Computed values

NbHf2TiC4(0 1 0) surface (space group C2/m, monoclinic), film thickness 7.9 Å by PET-MAD-S 1.6 (machine-learned potential) -> E_surf 3.80 J m-2
TiPtSe2Te2, Sb substituting for Te (next to 3 Ti) in a sheet, 1 in 8 by r2SCAN meta-GGA (remark: doubtful) -> E_vac − EF 5.09 eV
MoNbN2 (space group P-6m2, hexagonal) by PET-OMAD-S (machine-learned potential) -> average volume per atom 10.3 Å³ per atom
ZrCo2Si2(1 0 0) surface (space group I4/mmm, tetragonal), film thickness 3.7 Å by vdW-DF2 -> calculated bandgap 0.00 eV
rock-salt strontia (space group Fm-3m, cubic) by PBE0@PBE -> calculated widest gap in the density of states around EF 5.755 eV, calculated energy separation between the highest filled and lowest empty states 5.755 eV [expt.: band gap = 5.7 eV]
BeCd3S2Se2 (space group Cmm2, orthorhombic), neutral beryllium self-interstitial, pure-element reservoirs, 32-atom supercell by GGA-PBEsol -> E_f 1.73 eV
ZnHgO2(11-20) surface (space group P3m1, trigonal), film thickness 6.7 Å by GGA-PBEsol -> average distance from each atom to its closest neighbor 1.930 Å, film thickness t from the outermost nuclear positions 5.331 Å, minimum interatomic distance 1.832 Å
NiAs-type vanadium monophosphide(10-10) surface, film thickness 5.4 Å by GGA-PBEsol -> D(E) averaged from about 0.2 eV below to about 0.2 eV above EF 0.973 states/eV per atom
AlGa4P5 (space group I-4, tetragonal) by PBE+D3 -> calculated bandgap 1.67 eV
Ga4SeS3 (space group Cm), sheet, 1 layer by rev-vdW-DF2 (remark: doubtful) -> valence band maximum below the vacuum level 6.30 eV
SnGeSi4(0 1 0) surface (space group Imm2, orthorhombic), 4.0 Å slab, dangling bonds saturated with H by DFT-LDA -> valence band maximum below the vacuum level 4.77 eV
Bi2Sb2SeTe5, sheet by PBEsol+D3(BJ) -> CBM depth below vacuum 4.50 eV
ReMo2NbS8 (space group Pm, monoclinic), free-standing 2D crystal, 2-layer by PBE+D3(BJ) -> cleaving energy 0.56 J m-2
PtNiSi2 (space group Pmn21) by GGA-PBEsol (remark: doubtful: it includes the strain energy of another functional's geometry) -> ΔHf -0.63 eV per atom
Zn2MgSi2GeP6 (space group Cm, monoclinic) by SevenNet-l3i5 (machine-learned potential) -> average volume per atom 20.8 Å³ per atom
RuHfSr2O6 (space group I4/m, tetragonal), nitrogen on the oxygen site (4-fold site), 16.7% N doping by LAK -> D(E) averaged from about 0.4 eV below to about 0.4 eV above EF 0.066 states/eV per atom, spin polarization around the Fermi energy 16.44 %, net spin magnetization integrated over the cell 2.999 μB, largest atomic spin magnetic moment 1.827 μB
GaAlIn6P8 (space group P1, triclinic) by GGA-PBE -> ΔHf -0.28 eV per atom
AuInSn (space group R-3m), (11-20) surface, 4.7 Å film by GGA-PBE -> E_vac − EF 4.06 eV
TiHg4GeSe8 (space group C2, monoclinic), neutral vacant selenium site (site 3 of 4), pure-element reservoirs, 28-atom supercell by GGA-PBEsol -> E_f 1.63 eV
rock-salt CsCl (space group Fm-3m), (001) surface, 3.4 Å film by vdW-DF-C09 (remark: doubtful) -> calculated Eg^dir 5.306 eV [expt.: bulk CsCl (Pm-3m): band gap = 8.3 eV]
AlGaAs2 (space group Cm, monoclinic) by PET-OMAD-S (machine-learned potential) -> Hill shear modulus 36.79 GPa, Hill-averaged Young's modulus 92.93 GPa, polycrystalline Poisson's ratio ν (Hill average) 0.263, polycrystalline P-wave velocity 5.052 km/s, speed of sound (shear waves, polycrystal) 2.865 km/s, elastic Debye temperature θD 334.3 K
AlGa2PAs2 (space group Pm, monoclinic), neutral arsenic-on-gallium antisite defect (site 3 of 4), 24-atom supercell by GGA-PBEsol -> mean radial displacement of the defect's first coordination shell (positive outward) 0.107 Å, largest displacement magnitude among host-lattice atoms 0.132 Å
NbMo2 (space group P-3m1), Sn substituting for Nb, 1 in 9 by GGA-PBEsol -> lattice parameter a 3.007 Å, lattice parameter c 6.309 Å, ⟨dNN⟩ (dopant site, 12-fold coordination) 2.905 Å, change in cell volume per atom 0.329 %
Na6ZnSe2S2 (space group Cmc21) by r2SCAN meta-GGA -> average volume per atom 22.6 Å³ per atom
ReMo2TaS8 (space group Pmm2, orthorhombic), neutral tantalum-on-molybdenum antisite defect (site 2 of 2), 24-atom supercell by PBE+D3(BJ) -> mean radial displacement of the defect's first coordination shell (positive outward) 0.026 Å, largest displacement magnitude among host-lattice atoms 0.033 Å
sodium tetrahydroborate (space group P4_2/nmc, tetragonal) by PBEsol+D3(BJ) -> average volume per atom 8.1 Å³ per atom
PdAu3 (space group Fm-3m) by MS2 (remark: doubtful: it includes the strain energy of another functional's geometry) -> mixing energy relative to Au and Pd in the Im-3m structure -68.53 meV/atom
HfO2, (001) film, about 10 Å thick, with S for the outermost O by GGA-PBEsol -> CBM depth below vacuum 4.25 eV
MoTaS2Se2 (space group P-6m2, hexagonal), neutral vacant tantalum site, pure-element reservoirs, 24-atom supercell by PBE+D3(BJ) -> E_f 5.68 eV
Zr2Hf3C5(0 1 0) surface (space group Immm, orthorhombic), film thickness 9.3 Å by GGA-PBEsol -> E_vac − EF 4.02 eV
AgCrS2 (space group R3m), neutral Ag vacancy, 28-atom cell, from the pure elements by PET-OMat-S (machine-learned potential) -> E_f 0.00 eV
Pt4Pd2Ge3(0 1 0) surface (space group Amm2, orthorhombic), film thickness 17.4 Å by GGA-PBE -> E_vac − EF 4.96 eV